Calculated properties

hybrid DFT (HSE06) predicts that ordered GaSb0.75As0.25 (P-43m) has a calculated smallest direct gap of 0.71 eV and a calculated SOC-corrected band gap of 0.25 eV. In experiments on GaSb0.75As0.25 (alloy, F-43m), the band gap is 0.68 eV (polycrystal, 300 K, optical).
r2SCANh predicts that Ag8BAs7Se16 (P-1) has a calculated smallest direct gap of 1.09 eV, a density of 5.94 g/cc and a decomposition energy ΔEd (compound minus competing phases) of 122 meV/atom.
r2SCAN+U predicts that orthorhombic Ni4Nb2O9 (Pbcn) has a calculated smallest direct gap of 2.89 eV.
hybrid DFT (HSE06) predicts that TaSbO4 (Pnna) has a calculated smallest direct gap of 4.17 eV and a calculated SOC-corrected band gap of 4.12 eV. When TaSbO4 (phase not stated) is measured, the band gap is 3.7 eV (powder). When TaSbO4 (Pna21) is measured, the band gap is 3.7 eV (powder, diffuse reflectance).